Q: What does LDA give for orthorhombic InGa3PBi3 in Amm2, no. 38?
A: The calculated energy gap is 0.00 eV.

In experiments on unstrained SiO2 (α quartz, P3121), a = 4.9, c = 5.39 Å (298 K). In experiments on unstrained SiO2 (α-quartz (low quartz), P3121), the density is 2.65 g/cm³.
Q: What does r2SCAN give for alpha-quartz silica in P3_221, no. 154 (under biaxial strain of -2% in the (0001) plane)?
A: The unit-cell parameter a is 4.821 Å, the lattice parameter c is 5.444 Å, the ρ is 2.731 g/cc, the avg. NN distance rNN is 1.611 Å, the shortest bond length from O to its first coordination sphere is 1.611 Å and the first-shell O bond distance (max.) is 1.616 Å.

Task: estimate the PBEsol result for LiNbO2 in P63/mmc (-1% uniaxial strain along [11-20]).
Answer: total (electronic + ionic) dielectric constant 14.7

Task: estimate the r2SCAN+rVV10 result for trigonal Mo3S2Se4 in P-3m1, no. 164.
Answer: formation enthalpy -0.59 eV/atom

Task: estimate the LDA result for Ta2V3Ni in R-3m.
Answer: density of electronic states g(E) within roughly 0.2 eV on either side of the Fermi level 1.156 states/eV per atom

Q: What does HISS+SOC give for monoclinic KC2O2 in C2/m, no. 12?
A: The calculated lowest direct bandgap is 4.902 eV.

Q: What does HSE06 give for trigonal Ba2SrAs2 in P-3m1, no. 164?
A: The calculated energy gap is 0.98 eV.

Q: What does HSE06+D3(BJ) give for trigonal TiSn2S3Se3 in P3m1, no. 156?
A: The cell volume per atom is 21.9 Å3/atom.

Q: What does HSE06 give for trigonal Mg2Zn2S3Te in P3m1, no. 156 (pressurized to 6 GPa)?
A: The calculated lowest direct bandgap is 1.179 eV.

Experimentally, CaF2 (Fm-3m) has a highest zone-centre phonon of 323 cm⁻¹ (fluorite, single crystal, 300 K, Raman spectroscopy).
Q: What does LDA give for CaF2 in Fm-3m (remark: without LO-TO splitting)?
A: The ω_max(Γ) is 336 cm⁻¹.

Task: estimate the PBEsol result for cubic HfAuAl in F-43m, no. 216 (under biaxial strain of +1% in the (001) plane).
Answer: cell volume per atom 20.3 Å3/atom

Task: estimate the r2SCAN result for YSc2InN4 in Pmm2 (+2% biaxial strain in the (010) plane).
Answer: strain energy 10.53 meV per atom and half-trace of the in-plane stress tensor (compression negative) 6.569 GPa